Calculated properties

Q: What does strained cells' stresses (r²SCAN+rVV10) give for BaSn2S3 (P21/m, monoclinic)?
A: The longitudinal modulus, as AMSET was given it is 64 GPa.

Task: estimate the DFT (r2SCAN) result for Heusler Cu2MnIn.
Answer: net moment 1.00 μB/atom
In experiments on it, the saturation moment per atom is 1.01 μB (L2_1 (Heusler), per Mn atom, from saturation magnetisation at 0 K, magnetic measurements).

Task: estimate the hybrid DFT (HSE06) result for MgOsF6 (R-3).
Answer: calculated band gap 2.21 eV

Q: What does r²SCAN+rVV10, without spin-orbit coupling, over all directions give for ordered ZnTe0.5S0.5 (P-4m2, tetragonal)?
A: The mean electron mass is 0.19 m_e.

Task: estimate the DFT (r2SCAN) result for Ca4PtO6 (R-3c).
Answer: volume 12.8 Å³/atom
Experiment gives it a volume of 12.87 Å³/atom (296 K, diffraction).

Q: What does the Boltzmann equation for a metal (on r²SCAN's electron-phonon coupling, with PBEsol's spin-orbit correction) give for BiIn4Te3 (I4/mmm, tetragonal)?
A: The mean free path of electrons at 300 K in r2SCAN, with any correction for spin-orbit coupling is 6.7 nm, the phonon-limited resistivity at 300 K in r2SCAN, with any correction for spin-orbit coupling is 24.62 μΩ cm, the resistivity at 300 K of a square wire 8 nm wide in r2SCAN, with any correction for spin-orbit coupling is 34.3 μΩ cm, the Drude lifetime of the electrons at 300 K in r2SCAN, with any correction for spin-orbit coupling is 6.3 fs, the ratio of the highest to the lowest resistivity by direction is 1.21 and the phonon-limited resistivity at 300 K along the best direction is 23.21 μΩ cm.

Q: What does DFT (r2SCAN) give for the (201) facet of barium dititanate (C2, monoclinic)?
A: The surface energy is 1.03 J/m2.

Task: estimate the r²SCAN+rVV10, with independent particles result for pilsenite (Bi4Te3).
Answer: film's extinction coefficient k at 248 nm 1.85 and film's refractive index n at 248 nm 0.70

Task: estimate the Boltzmann equation in r²SCAN+rVV10 result for Bi2TeS2 (Pnma, orthorhombic) (temperature: 300).
Answer: mean lattice thermal conductivity at 300 K by the Boltzmann equation in r2SCAN 1.06 W/(m K) and mean width of the phonons, as a share of their frequency, in r2SCAN with dispersion forces at 300 K 4.0 %

Q: What does MPB, on r²SCAN with the gap of HSE06 give for barium tetragermanate (P-6c2, hexagonal)?
A: The shortest wavelength at which a waveguide's dispersion is anomalous is 646 nm.

Task: estimate the hybrid DFT (HSE06) result for LiCuO (I4/mmm) (temperature: 300).
Answer: lattice thermal conductivity along c at 300 K by the Boltzmann equation in HSE06 6.05 W/(m K)

Q: What does Meep, on r²SCAN+rVV10 with the gap of HSE06 give for AgHg2AlTe4 (I-42m, tetragonal)?
A: The wire-grid extinction ratio at 248 nm is 42.7 dB and the wire-grid transmittance at 248 nm is 42 %.

Task: estimate the DFT (r2SCAN) result for Sc5SbTe4 (R-3m, rhombohedral).
Answer: logarithmic mean energy of the phonons that couple in r2SCAN 15.6 meV, product of λ and the phonons' mean square energy in r2SCAN 100 meV² and thermodynamic critical field at 0 K 0 mT

Q: What does Boltzmann equation in r²SCAN, with B's mass set to 28 give for Si2BP (I-42d, tetragonal) (temperature: 300, mass of: B, mass: 28.0)?
A: The mean lattice thermal conductivity at 300 K by the Boltzmann equation in r2SCAN, with one element's mass changed is 127.29 W/(m K), the lattice thermal conductivity in its best direction at 300 K by the Boltzmann equation in r2SCAN, with one element's mass changed is 128.08 W/(m K), the lattice thermal conductivity in its worst direction at 300 K by the Boltzmann equation in r2SCAN, with one element's mass changed is 125.73 W/(m K), the ratio of the best direction's lattice thermal conductivity to the worst's at 300 K by the Boltzmann equation in r2SCAN, with one element's mass changed is 1.02, the mean lattice thermal conductivity with one isotope of each element at 300 K by the Boltzmann equation in r2SCAN, with one element's mass changed is 146.52 W/(m K) and the mean width of the phonons, as a share of their frequency, at 300 K by the Boltzmann equation in r2SCAN, with one element's mass changed is 0.15 %.

Q: What does DFT (r2SCAN) give for the (101) facet of Hf2Zr2C3 (C2/m, monoclinic)?
A: The surface energy is 1.95 J/m2.

Q: What does DFT (r2SCAN) give for Zr2Co3Ga (P63/mmc)?
A: The net moment is 0.00 μB/atom.